Calculated properties

| compound | symmetry | case | functional | result | measured |
|---|---|---|---|---|---|
| Ca₂Hf₇O₁₆ | #148 | - | r2SCAN | crystal density 8.64 g/cc; energy relative to competing phases 3 meV/atom; cohesion energy 7.51 eV atom⁻¹ | density = 8.346 g/cm³ (powder) |
| Pb2ZrTiO6 | P4mm | - | r2SCANh, of the electrons alone, at long wavelengths | birefringence Δn 0.055; index of refraction (n) 2.339 | PbZr0.5Ti0.5O3 (alloy, P4mm): refractive index = 2.54 (film, ellipsometry at 633 nm) |
| TlCaZrF₇ | #63 | - | r2SCAN with the gap of HSE06, with independent particles | k (film, λ = 365 nm) 0.00; refractive index n of the film at 365 nm 1.64 | - |
| Zn₂GeSiP₄ | #82 | temperature: 300 | Boltzmann equation in PET-MAD, on a structure that the potential relaxed and DFT didn't | relative weight of the Wigner coherence term in κ_lat at room temperature (BTE with an ML interatomic potential) 0.37 %; proportion of heat-carrying phonon scattering due to 4-phonon interactions at room temperature (Peierls-Boltzmann equation, machine-learning force field) 6.4 %; Λ50 at room temperature (phonon BTE, MLIP) 524.4 nm; BTE-calculated a-axis lattice thermal conductivity κL at room temperature using a machine learning potential (MLP) 28.65 W/mK; bb component of the lattice thermal conductivity tensor at room temperature (BTE with MLIP force constants) 28.65 W/mK; MLIP-based BTE lattice thermal conductivity along c at room temperature 28.13 W/mK | - |
| NdFe5Ga7 | Imm2 | - | r2SCAN+DMFT at 600 K with a fixed double counting, paramagnetic, with an assumed rate for phonons | dc resistivity ρ at T = 600 K (DMFT) 154 μΩ·cm; paramagnetic DMFT Seebeck coefficient at 600 K -8 μV/K | - |
| K2CuTaSe4 | Fddd | - | ensemble Monte Carlo (on r2SCAN's valleys corrected by HSE06) | electron peak velocity v_peak 0.27 10⁷ cm/s; electric field to reach 90% of the maximum electron drift velocity 490 kV/cm; electron drift mobility in the field direction from Monte Carlo simulation 7 cm²/(V s); electron ⟨E⟩ at 100 kV/cm 0.047 eV; transient electron drift velocity averaged over the initial 50 nm at 100 kV/cm 0.07 10⁷ cm/s; v_drift (electrons, F = 100 kV/cm) 0.07 10⁷ cm/s | - |
| Na3BiMg2O6 | C2/m | - | r2SCAN+rVV10 | net magnetization 0.00 Bohr magnetons per atom | - |
| RhPt3 | I4/mmm | - | r2SCAN | largest site-resolved magnetic moment 1.00 μ_B; saturation magnetization 0.41 T; absolute DOS spin polarization at EF 7 %; magnetic energy difference ΔE = E_other − EFM (lowest-energy other order) 51 meV per magnetic atom | - |
| WC-type vanadium(III) nitride | #187 | - | G0W0 from r2SCAN | G0W0 electron lifetime at 2 eV 11.2 fs; G0W0 electron inelastic scattering length at 2 eV 3.6 nm; G0W0 electron inelastic scattering length at 5 eV 0.5 nm; τh at 2 eV (G₀W₀) 6.2 fs; hot-hole inelastic mean free path λh at 2 eV from one-shot GW 2.7 nm | - |
| Hf₃GeC | #63 | - | r2SCAN | ρph(300 K) along the most conductive axis 16.82 μΩ·cm | - |
| Y₅Ti₃N₈ | #166 | - | r2SCAN | bulk modulus B0 204 GPa | - |
| LaAsTe | #62 | - | r2SCAN+rVV10 | ΔHf -1.52 eV atom⁻¹ | - |
| (010)-oriented CuMg₂AlSe₄ surface | #31 | - | r2SCAN+rVV10 | surface energy γ 0.58 J m⁻² | - |
| Ca3BN3 | P4/mmm | - | r2SCAN+rVV10 | crystal density 2.85 g/cc; energy relative to competing phases -61 meV/atom; cohesion energy 5.22 eV atom⁻¹ | - |
| Ba₈Zr₃Sb₄O₂₄ | #139 | - | HSE06 | crystal density 6.57 g/cc; energy relative to competing phases -21 meV/atom | - |
| Th₃Ru₂Al₄ | #189 | - | r2SCAN | mean atomic volume 21.1 Å³/atom | - |